Computed values

Calculations on α-elemental tin in Fd$\bar{3}$m with MS0 yield an atomic volume of 34.9 Å^3/atom. In experiments on it, the volume is 34.19 Å³/atom (diffraction).
Calculations on ordered Cd0.25Zn0.75Se0.125S0.125Te0.75 in Cm, #8 with Stillinger-Weber (force field) yield an atomic volume of 27.8 Å^3/atom.
Calculations on C$_{10}$H$_8$Br$_2$F$_2$N$_2$Pt in P$\bar{1}$ (pressurized to 0.5 GPa) with rVV10 yield an atomic volume of 11.8 Å^3/atom.
With GGA-PBEsol, we obtain for InSeO3F in P-1 an atomic volume of 14.0 Å^3/atom.
Calculations on FeAu2Ga in Fm-3m with LDA (remark: not the ground state) yield an atomic volume of 15.0 Å^3/atom.
Calculations on MnAl in P4/mmm (-0.75% uniaxial strain along [001]) with MS-PBEl yield an atomic volume of 13.2 Å^3/atom.
Calculations on Pb2Zn3S5 in R3m (at 3 GPa) with BEEF-vdW yield an atomic volume of 24.3 Å^3/atom.
With LDA, we obtain for AlKSe$_2$ in I$\bar{4}$2d (pressurized to 8 GPa) an atomic volume of 21.9 Å^3/atom.
With LDA, we obtain for PbGe2Se2Te in P3m1 an atomic volume of 24.5 Å^3/atom.
With GGA-PBEsol, we obtain for Si6Sn5 in C2/c an atomic volume of 21.3 Å^3/atom.
With HSE06, we obtain for Cd2RhAl3 in R-3m (at 10 GPa) an atomic volume of 15.8 Å^3/atom.
Calculations on aluminium arsenate (AlAsO$_4$) in Cmcm with SevenNet-l3i5 (machine-learned potential) yield an atomic volume of 10.9 Å^3/atom. Measurements on AlAsO4 (P3121) find a volume of 13.66 Å³/atom (diffraction).